Cs1 O6 Y1 Zr2 (space group P4/mmm) | PET-OMat-S (machine-learned potential) (remark: without LO-TO splitting) | highest zone-center phonon frequency: 775 cm⁻¹
ordered In0.5Ga0.5Se (space group P3m1), +0.75% biaxial strain in the (0001) plane | PBE+D3(BJ) | mean electron effective mass: 0.07 electron masses
Mg1 Na1 Sb1 (space group P4/nmm), -3.6% biaxial strain in the (001) plane, other dimensions held | DFT (PBE) | theoretical band gap: 0.89 eV
C1 Ta1 Ti1 V1 (space group R3m) | DFT (PBE) | density of states within about 0.2 eV of the Fermi level: 1.011 states/eV per atom | mean Fermi velocity: 2.652 10⁵ m/s
Al1 As1 Ga1 N1 (space group R3m), +0.75% biaxial strain in the (0001) plane | DFT (r2SCAN) | lattice constant a: 3.617 Å | lattice constant c: 17.76 Å | density: 4.595 g/cm³ | mean distance to the nearest neighbour: 2.063 Å | shortest distance from Al to its first shell of neighbours: 1.871 Å | longest distance from Al to its first shell of neighbours: 1.871 Å
C1 Ge1 O1 Sr1 (space group P3m1) | r²SCAN+rVV10 | volume: 18.9 Å³ per atom
In3 La5 (space group P6_3/mcm) | DFT (r2SCAN) | density of states within about 0.4 eV of the Fermi level: 1.224 states/eV per atom
SC16 gallium arsenide (space group Pa-3), at 1 GPa | Tersoff (force field) (remark: without LO-TO splitting) | highest zone-center phonon frequency: 322 cm⁻¹ [measured: GaAs (F-43m) at ambient pressure: highest zone-centre phonon = 269 cm⁻¹ (far-infrared ellipsometry)]
SiO2 (space group Fddd), +1% biaxial strain in the (001) plane | DFT-LDA | mean electron effective mass: 0.52 electron masses [measured: SiO2 (amorphous): electron mass = 0.5 m_e (film, tunnelling effective mass, thermally grown thin oxide, Fowler-Nordheim tunnelling)]
CdI2-type platinum dioxide, +3.6% biaxial strain in the (0001) plane | PET-MAD-S 1.6+D3(BJ) (machine-learned potential) | volume: 11.6 Å³ per atom
Ni1 O4 Pt1 (space group C2/m) | rev-vdW-DF2 | volume: 11.0 Å³ per atom
Fe1 Se4 Ta4 Te4 (space group F-43m) | DFT (r2SCAN) (remark: not the ground state) | volume: 25.2 Å³ per atom